Computed values

With PBEsol, we obtain for MnP-type WP (Pnma) (+1.5% biaxial strain in the (001) plane) a volume of 14.5 Å³/atom. Measurements on unstrained WP (Pnma) find a volume of 14.39 Å³/atom (diffraction). Calculations on Ni4N (Pm-3m) with HSE06 (remark: doubtful: the cells may be in different spin or electronic states, so their differences needn't come from the stated change) yield a volume of 10.5 Å³/atom. With PBEsol, we obtain for Mg2Cd5Se2Te5 (R3m) a volume of 32.0 Å³/atom. With r2SCAN+rVV10, we obtain for ZnTe (P-3m1) a volume of 28.4 Å³/atom. In experiments on ZnTe (F-43m), the volume is 28.22 Å³/atom (diffraction). With r²SCAN, we obtain for Ti2Nb3CN4 (P-6m2) a volume of 10.6 Å³/atom. Calculations on Hf2Ge (I4/mcm) with PBEsol yield a volume of 18.8 Å³/atom. With r2SCAN+D3(BJ)+SOC, we obtain for Ga2Al3PSb4 (R3m) a volume of 26.9 Å³/atom. With LDA, we obtain for Pd (Fm-3m) a volume of 14.1 Å³/atom. When it is measured, the volume is 14.71 Å³/atom (diffraction). Calculations on Ru2PtCuAl2 (C2) with HSE03+SOC yield a volume of 13.6 Å³/atom. Calculations on CaCuAg (Imma) with r2SCAN+rVV10 yield a volume of 19.2 Å³/atom. Calculations on Rb2SiF2Cl4 (C2/m) with HSE06 yield a volume of 26.2 Å³/atom. With PET-OMat-S (machine-learned potential), we obtain for Rh2ZnIn (P4/mmm) (+1% biaxial strain in the (110) plane) a volume of 15.5 Å³/atom.